Calculated properties

compound & symmetry & theory & theoretical bandgap [eV] & experiment \\
\hline
Ba3SiO & Pm-3m & HSE06 & 0.0 & Ba3SiO (orthorhombic inverse perovskite, Pnma): band gap 0.62 eV (ceramic, 300 K, diffuse reflectance) \\